First-principles data

| formula | space group | case | measured | method | result |
|---|---|---|---|---|---|
| δ-titanium nitride | - | -2.4% uniaxial deformation along [111] | unstrained TiN (Fm-3m): volume 9.51 Å³/atom (diffraction) | SevenNet-0 (machine-learned potential) | volume per atom 9.5 Å³ per atom |
| tetragonal GeZr2O6 | I4/mmm, #139 | cell parameters taken from NbZr2O6 | - | PBEsol | mean nearest-neighbour (NN) spacing 2.165 Å; mean bond length between the Ge site and its 8 nearest neighbours 2.147 Å |
| antiperovskite SnCa3O | Pm-3m, #221 | - | volume 22.59 Å³/atom (diffraction) | r2SCAN | volume per atom 22.5 Å³ per atom |
| TiV2NbO8 | Cmm2 | +3% shear strain between [001] and [100] | - | PBEsol | magnetic moment 0.25 Bohr magnetons per atom |